hybrid DFT (HSE06) run on NbCo2Ga [I4/mmm] finished: volume = 13 Å³ per atom [expt.: NbCo2Ga (Fm-3m): volume 13.17 Å³/atom (diffraction)]
DFT (r2SCAN) run on HfNbAsP [P63mc, No. 186] finished: volume = 18 Å³ per atom